Simulation summary

According to PBEsol+U, a V_{Ti}^{0} center in HfTi2C3 in #164 (24-site supercell) has a density of states within about 0.4 eV of the Fermi level of 0.280 states/eV per atom. At the r2SCAN level, a (11-20) slab of MgZn2Te3 in #156 (8.7 Å thick layer) shows an ionization potential of 5.67 eV. At the revPBE level, CuGaPCl in I212121 (remark: doubtful: it includes the strain energy of another functional's geometry) shows a formation energy of -0.33 eV/atom. At the CHGNet 0.3.0 (machine-learned potential) level, a sheet of Ga6Te5Se shows a mean in-plane Young's modulus of the sheet of 6.87 N/m. At the r2SCAN level, ordered CdSe0.2Te0.8 in #160 shows a hole mass (harmonic mean over directions) of 0.211 m_e. At the PBE level, a (001) slab of IrPd2NiGe2 in #115 (12.9 Å thick layer) shows a density of states within about 0.2 eV of the Fermi level of 0.479 states/eV per atom. According to PET-OMat-S+D3(BJ) (machine-learned potential), a freestanding sheet of 3R-MoSSe in #160 (2L) has a cleavage energy of 0.56 J/m2. According to PBEsol, a (010) slab of 1T''-niobium ditelluride (5.5 Å thick layer) has a work function of 5.15 eV. According to PBE, a neutral In vacancy (site 1 of 4) in In2AlSb3 in P3m1 (36-atom cell, from the pure elements) (remark: doubtful) has a formation energy of 2.10 eV. According to PET-OMat-S (machine-learned potential), a C_{i}^{0} center in Fe3CoB4 in #38 (relative to the pure elements, supercell of 24 atoms) has a formation energy of 3.28 eV. At the r2SCAN level, a Te_{Se} center in MgZnSSe in #156 (substitution level 1/9) (remark: doubtful: it includes the strain energy of another functional's geometry) shows a substitution energy of 0.78 eV. At the LDA level, a (001) slab of LiAg2 in #10 (20.2 Å thick layer) shows a density of states within about 0.2 eV of the Fermi level of 0.298 states/eV per atom. According to PBEsol, a (100) slab of rutile vanadium dioxide (6.8 Å thick layer) has a surface energy of 0.77 J/m2. According to PET-OMAD-S (machine-learned potential), K2Ag4S3 in C2/m has a volume of 22.0 Å³/atom. In experiments on it, the volume is 22.82 Å³/atom (diffraction). At the r2SCAN level, CaPd2Si2 in #69 shows a density of states within about 0.4 eV of the Fermi level of 0.477 states/eV per atom. According to PBE+D3(BJ), GaGeTe in R-3m has a volume of 27.6 Å³/atom.